{"compound": "Ge₂Si₇C", "space_group": "Imm2", "method": "GAM", "formation energy [eV/atom]": 0.25}
{"compound": "In₄CuAg₂", "space_group": "C2/m", "system": "(001) surface plane, film thickness 5.4 Å", "method": "r²SCAN+rVV10+SOC", "work function [eV]": 4.28}
{"compound": "Cu₂V", "space_group": "I4/mmm", "system": "(001) surface plane, film thickness 11.3 Å", "method": "r²SCAN", "mean distance to the nearest neighbour [Å]": 2.518, "distance between the film's outermost nuclei [Å]": 9.429, "shortest distance between two atoms [Å]": 2.518}
{"compound": "K₂SBr₃Cl₃", "space_group": "Fmm2", "method": "WC", "energy of mixing from K2SCl6 and K2SBr6 in the Fm-3m structure [meV/atom]": 5.210}
{"compound": "IrYAsO", "space_group": "P4/nmm", "system": "Rh_Ir, substituted fraction x = 1/8", "method": "r²SCAN+D3(BJ)-ATM+SOC", "density of states within about 0.4 eV of the Fermi level [states/eV per atom]": 0.298}
{"compound": "Zn₂ZrSc", "space_group": "Fm3̄m", "system": "neutral Vac_Sc, relative to the pure elements, supercell of 32 atoms", "method": "LDA", "remark": "doubtful: it includes the strain energy of another functional's geometry", "formation energy [eV]": 2.83}
{"compound": "TiP₂O₆F₂", "space_group": "P3̄m1", "system": "freestanding sheet, thickness 1 layer", "method": "r²SCAN+D3(BJ)", "hole mass (harmonic mean over directions) [m_e]": 1.300}
{"compound": "FeSr₂BaO₅", "space_group": "Immm", "system": "(010) surface plane, film thickness 5.8 Å", "method": "r²SCAN", "ionization energy [eV]": 5.10}
{"compound": "SnTiSrBaO₆", "space_group": "F4̄3m", "method": "r²SCAN", "remark": "doubtful: the cell and its end members may not have kept one structure", "energy of mixing from Ba2TiSnO6 and Sr2TiSnO6 in the Fm-3m structure [meV/atom]": 5.371}
{"compound": "AlAuClBr₃", "space_group": "P1", "method": "PET-OMAD-S+D3(BJ) (machine-learned potential)", "remark": "without LO-TO splitting", "highest zone-center phonon frequency [cm-1]": 495}
{"compound": "ZrBaN₂", "space_group": "I4̄2d", "system": "C_N, doped with 6.25% carbon", "method": "HSE06", "theoretical widest gap near the Fermi level [eV]": 1.488, "theoretical gap between filled and empty levels [eV]": 0.989, "net spin moment of the cell [μB]": 1, "largest spin moment on one atom [μB]": 0.303, "observed": "undoped ZrBaN2 (P4/nmm): band gap 1.97 eV (polycrystal, optical absorption edge)"}
{"compound": "PtTa", "space_group": "P4/nmm", "method": "HSE06", "density of states within about 0.4 eV of the Fermi level [states/eV per atom]": 0.349}
{"compound": "AuPd₂Si₄", "space_group": "R3̄m", "method": "HSE06", "density of states within about 0.4 eV of the Fermi level [states/eV per atom]": 0.268}
{"compound": "PdPtMgGe", "space_group": "F4̄3m", "method": "HSE06", "remark": "doubtful: it includes the strain energy of another functional's geometry", "formation energy [eV/atom]": -0.70}
{"compound": "CoFeTi₂Sb₂", "space_group": "I4̄2d", "method": "PBEsol+DMFT", "largest lasting moment of a d shell in the paramagnet [μB]": 0.798, "largest instantaneous moment of a d shell [μB]": 1.798, "mass enhancement of the quasiparticles": 1.648}
{"compound": "SnHf₃Se₈", "space_group": "P2/m", "system": "neutral Hᵢ, 24-atom supercell", "method": "N12", "theoretical gap between filled and empty levels [eV]": 0.000}
{"compound": "ZnHfN2", "space_group": "P3m1", "method": "r²SCAN+rVV10", "theoretical smallest direct gap [eV]": 2.960}
{"compound": "NiCo₅Ir", "space_group": "I4mm", "system": "(100) surface plane, film thickness 6.3 Å", "method": "HSE06", "remark": "doubtful", "work function [eV]": 4.25}
{"compound": "alpha-Co", "space_group": "P6₃/mmc", "method": "MGGAC", "density of states within about 0.4 eV of the Fermi level [states/eV per atom]": 0.878, "spin polarisation near the Fermi level [%]": -68.63, "largest spin moment on one atom [μB]": 1.847, "observed": "ordered moment 1.71 μB (powder, for Co)"}
{"compound": "AlCu₂", "system": "slab cut parallel to the (001) plane, t_film ≈ 8 Å, surface ∥ parent {0001}_hex, Sn replacing the outermost Al", "method": "HSE06", "theoretical band gap [eV]": 0.00}
{"compound": "InAl4As3Sb2", "space_group": "Imm2", "system": "(010) surface, 8.4 Å film", "method": "PBEsol", "ionization energy [eV]": 4.92}
{"compound": "AlZn₂Rh₄Ti", "space_group": "P4/mmm", "system": "Ta_Ti, substituted fraction x = 1/4", "method": "HSE06", "density of states within about 0.4 eV of the Fermi level [states/eV per atom]": 0.165}
{"compound": "Pt₄TiS₃Se₇", "space_group": "P3m1", "system": "I_S (site 1 of 3), substituted fraction x = 1/9", "method": "LDA", "remark": "doubtful: it includes the strain energy of another functional's geometry", "substitution energy [eV]": 0.75}
{"compound": "Pt₈Ba₂As", "space_group": "Cm", "system": "La_Ba, substituted fraction x = 1/6", "method": "PET-MAD-S 1.6 (machine-learned potential)", "substitution energy [eV]": -1.65}